How well do first-principles methods describe SrRu4Sb12 (Im-3)?

### Band gap
| source | value | notes |
|---|---|---|
| r2SCAN | 0.00 eV | calculated |
| HSE06 | 0.00 eV | calculated |
| lab | 0 eV | a metal, no gap |

### Lattice constant a
| source | value | notes |
|---|---|---|
| r2SCAN | 9.356 Å | calculated |
| lab | 9.289 Å | powder, X-ray diffraction |